Simulation summary

PBEsol run on Cu4RhTi (F-43m) finished: G_VRH = 70.27 GPa, Hill-averaged Young's modulus = 187.6 GPa, C11 = 300.8 GPa, C12 = 133.6 GPa, C44 = 62.56 GPa, Poisson's ratio (Voigt–Reuss–Hill average) = 0.335
PET-MAD-S 1.6 (machine-learned potential) run on AgCa2Mg (P21/m) finished: G_VRH = 12.78 GPa, Hill-averaged Young's modulus = 33.61 GPa, highest Γ-point phonon frequency of the simulation cell = 224.9 cm^-1, Poisson's ratio (Voigt–Reuss–Hill average) = 0.315, longitudinal wave velocity of the polycrystalline aggregate = 3.947 km/s, speed of sound (shear waves, polycrystal) = 2.053 km/s
MACE-MPA-0 (machine-learned potential) run on ordered BaZn2Si1.5Ge0.5 (Amm2) finished: G_VRH = 34.07 GPa, Hill-averaged Young's modulus = 84.96 GPa, highest Γ-point phonon frequency of the simulation cell = 309.8 cm^-1, Poisson's ratio (Voigt–Reuss–Hill average) = 0.247, longitudinal wave velocity of the polycrystalline aggregate = 4.350 km/s, speed of sound (shear waves, polycrystal) = 2.522 km/s
PET-OMat-S (machine-learned potential) run on NbZnCd2 (P4/mmm) finished: G_VRH = 54.09 GPa, Hill-averaged Young's modulus = 136.9 GPa, C11 = 146.7 GPa, C12 = 61.36 GPa, C13 = 78.29 GPa, C33 = 150.8 GPa
SevenNet-0 (machine-learned potential) run on HfFeZn4 (F-43m) finished: G_VRH = 27.40 GPa, Hill-averaged Young's modulus = 76.27 GPa, C11 = 153.5 GPa, C12 = 99.19 GPa, C44 = 27.58 GPa, Poisson's ratio (Voigt–Reuss–Hill average) = 0.392
r2SCAN run on WZ AsGa finished: G_VRH = 46.82 GPa, Hill-averaged Young's modulus = 115.5 GPa, C11 = 140.3 GPa, C12 = 45.27 GPa, C13 = 27.99 GPa, C33 = 166.8 GPa [measured: AsGa (F-43m): shear modulus 46.6 GPa, Young's modulus 116 GPa]
SevenNet-0 (machine-learned potential) run on IrRu2Zr3 (P4/mmm) finished: G_VRH = 20.26 GPa, Hill-averaged Young's modulus = 58.65 GPa, C11 = 196.4 GPa, C12 = 177.9 GPa, C13 = 180.6 GPa, C33 = 197.7 GPa
PET-MAD-S 1.6 (machine-learned potential) run on AgAuHfHgLi2 (Pc), (2,2) superlattice finished: G_VRH = 14.88 GPa, Hill-averaged Young's modulus = 41.11 GPa, Poisson's ratio (Voigt–Reuss–Hill average) = 0.381, longitudinal wave velocity of the polycrystalline aggregate = 2.676 km/s, speed of sound (shear waves, polycrystal) = 1.174 km/s, Debye temperature derived from elastic moduli = 150.9 K
PET-OMat-S (machine-learned potential) run on Ag2AlInLa (P4/mmm), (2,2) superlattice finished: G_VRH = 18.08 GPa, Hill-averaged Young's modulus = 49.71 GPa, Poisson's ratio (Voigt–Reuss–Hill average) = 0.375, longitudinal wave velocity of the polycrystalline aggregate = 3.585 km/s, speed of sound (shear waves, polycrystal) = 1.604 km/s, Debye temperature derived from elastic moduli = 188.2 K
MACE-MPA-0 (machine-learned potential) run on LuY (P-3m1), (2,2) superlattice finished: G_VRH = 22.94 GPa, Hill-averaged Young's modulus = 59.63 GPa, Poisson's ratio (Voigt–Reuss–Hill average) = 0.300, longitudinal wave velocity of the polycrystalline aggregate = 3.348 km/s, speed of sound (shear waves, polycrystal) = 1.791 km/s, Debye temperature derived from elastic moduli = 190.3 K
SevenNet-l3i5 (machine-learned potential) run on Yb2Eu2Bi2O (I4/mmm), 1 + 1 superlattice finished: G_VRH = 18.45 GPa, Hill-averaged Young's modulus = 49.17 GPa, C11 = 87.30 GPa, C12 = 39.19 GPa, C13 = 31.92 GPa, C33 = 66.36 GPa
PET-OMat-S (machine-learned potential) run on Ba2GaHg3Sr2 (Pmm2), (1,1) superlattice finished: G_VRH = 7.35 GPa, Hill-averaged Young's modulus = 19.84 GPa, highest Γ-point phonon frequency of the simulation cell = 98.92 cm^-1, Poisson's ratio (Voigt–Reuss–Hill average) = 0.349, longitudinal wave velocity of the polycrystalline aggregate = 2.225 km/s, speed of sound (shear waves, polycrystal) = 1.070 km/s